First-principles data

CaFeO2Cl in C2/m, T = 600 K by r²SCAN+U → lattice thermal conductivity within one 100 nm grain (a) 2.3 W/(m K), lattice thermal conductivity within one 100 nm grain (b) 3.1 W/(m K), lattice thermal conductivity within one 100 nm grain (c) 1.1 W/(m K)
BaZnB2O5 in C2 by hybrid DFT (HSE06) → electronic permittivity 2.77, refractive index 1.66, birefringence 0.115, reflectance below the gap 0.062, electronic polarisability 10.5 Å³ per formula unit
Sr2ScAlO5 in Cmc21 by DFT (r2SCAN) → mean phonon frequency (Sr) 147 cm-1, mean phonon frequency (Sc) 295 cm-1, mean phonon frequency (Al) 454 cm-1, mean phonon frequency (O) 414 cm-1
IrBr3 in C2/m, at 600 K by r²SCAN+rVV10 → lattice thermal conductivity 3.0 W/(m K), isotopically pure lattice thermal conductivity 3.1 W/(m K), lattice thermal conductivity in 100 nm grains 2.2 W/(m K), lattice thermal diffusivity 2.0 mm²/s, isochoric heat capacity 1.56 MJ/(m³ K), heat capacity weighted anharmonic linewidth percent of frequency 1.8
Ti3SnO8 in P2 by DFT (r2SCAN) → electronic permittivity 5.88, ionic permittivity 38.3, refractive index 2.42, birefringence 0.170, reflectance below the gap 0.173, electronic polarisability 18.9 Å³ per formula unit
CaBiCuS3 in P2_1/m, conduction-band electrons by HSE06 + spin-orbit coupling → highest power factor over relaxation time (300 K) 6.4 ×10¹⁰ W/(m K² s), highest power factor over relaxation time (600 K) 12 ×10¹⁰ W/(m K² s), highest power factor over relaxation time (900 K) 15 ×10¹⁰ W/(m K² s)
calcium bismuth tantalate (CaBi2Ta2O9) in Cmc2_1 by DFT (r2SCAN) → volume 13 Å³/atom [experiment: volume 13.21 Å³/atom (diffraction)]
actinium oxide (Ac2O3) in P-3m1, mobile holes (h⁺) by HSE06 + spin-orbit coupling → Seebeck coefficient at 900 K (doping 1e+18 per cm³) 845 μV/K, Seebeck coefficient at 900 K (doping 1e+19 per cm³) 647 μV/K, Seebeck coefficient at 900 K (doping 1e+20 per cm³) 448 μV/K, Seebeck coefficient at 900 K (doping 1e+21 per cm³) 251 μV/K
Mg4V2O9 in P-3c1 by DFT (r2SCAN) → highest phonon frequency 823 cm-1, highest longitudinal phonon frequency at gamma 823 cm-1, mean phonon frequency 405 cm-1, Debye temperature of the mean phonon frequency 777 K, widest phonon gap 0 cm-1, zero point energy 75.3 meV/atom
SrAl2Te4 in I422 by r²SCAN+rVV10 and r²SCAN → elastic constant (C11) 40.6 GPa, elastic constant (C12) 21.5 GPa, elastic constant (C13) 17.0 GPa, elastic constant (C33) 78.0 GPa, elastic constant (C44) 21.7 GPa, elastic constant (C66) 18.1 GPa
Na2AuSb in Cmcm by HSE06 + spin-orbit coupling → undoped conductivity over relaxation time (c, 300 K) 9.7e-05 ×10¹⁸ per Ω m s, undoped conductivity over relaxation time (c, 600 K) 0.073 ×10¹⁸ per Ω m s, undoped conductivity over relaxation time (c, 900 K) 0.89 ×10¹⁸ per Ω m s
calcium gallate (CaGa2O4) in Pna2_1 by DFT (r2SCAN) → rms displacement at 298 K (O, a) 0.091 Å, rms displacement at 298 K (O, b) 0.108 Å, rms displacement at 298 K (O, c) 0.094 Å
RbNbB2O6 in Pmn21 by DFT (r2SCAN) (remark: signs depend on the cell's orientation) → electrons' part of the Pockels coefficient (r33) -0.34 pm/V, electrons' part of the Pockels coefficient (r13) 0.43 pm/V, electrons' part of the Pockels coefficient (r23) 0.03 pm/V, electrons' part of the Pockels coefficient (r51) 0.42 pm/V, electrons' part of the Pockels coefficient (r42) 0.03 pm/V
Cd5ZnO6 in C2/m by r²SCAN + spin-orbit coupling (remark: The undoped crystal's own electrons and holes change the coefficient by 10 μV/K or more up to 10¹⁹ per cm³ at 300 K, up to 10²⁰ at 600 K and up to 10²⁰ at 900 K, and the second set's often at heavier doping and lower temperature too. Those values, of which some even have their sign reversed, hang on the gap, and on giving electrons and holes the same relaxation time. r2SCAN usually makes a gap too narrow. HSE06 gives these bands a gap of 1.02 eV) → undoped conductivity over relaxation time (best conducting, 300 K) 0.10 ×10¹⁸ per Ω m s, undoped conductivity over relaxation time (best conducting, 600 K) 1.6 ×10¹⁸ per Ω m s, undoped conductivity over relaxation time (best conducting, 900 K) 4.4 ×10¹⁸ per Ω m s, undoped conductivity over relaxation time (second, 300 K) 0.095 ×10¹⁸ per Ω m s, undoped conductivity over relaxation time (second, 600 K) 1.5 ×10¹⁸ per Ω m s, undoped conductivity over relaxation time (second, 900 K) 4.3 ×10¹⁸ per Ω m s
KSmF4 in Pnma by DFT (r2SCAN) → mean on site force constant (K) 57 N/m, mean on site force constant (Sm) 263 N/m, mean on site force constant (F) 93 N/m
tetragonal Mn3Ge in I4/mmm by DFT (r2SCAN) → thermal pressure at 300 K (a) 6.0 MPa/K, thermal pressure at 300 K (b) 6.0 MPa/K, thermal pressure at 300 K (c) 6.1 MPa/K